First-principles data

We ran PET-OMat-S (machine-learned potential) on sulfur substituting for selenium in clausthalite (PbSe) (1 in 16) and found that its substitution energy is 0.08 eV.
When neutral interstitial tantalum in Li₃TaO₄ (#31) (32-atom cell) is calculated with HSE06@PBE, the calculated widest DOS gap near the Fermi level EF is 3.781 eV, the calculated electronic gap between occupied and empty levels is 1.040 eV, the total spin moment per cell is 1 μ_B and the maximum atom-resolved spin moment is 0.365 μ_B. In the lab, undoped Li3TaO4 (alloy, Fm-3m) shows a band gap of 4.65 eV.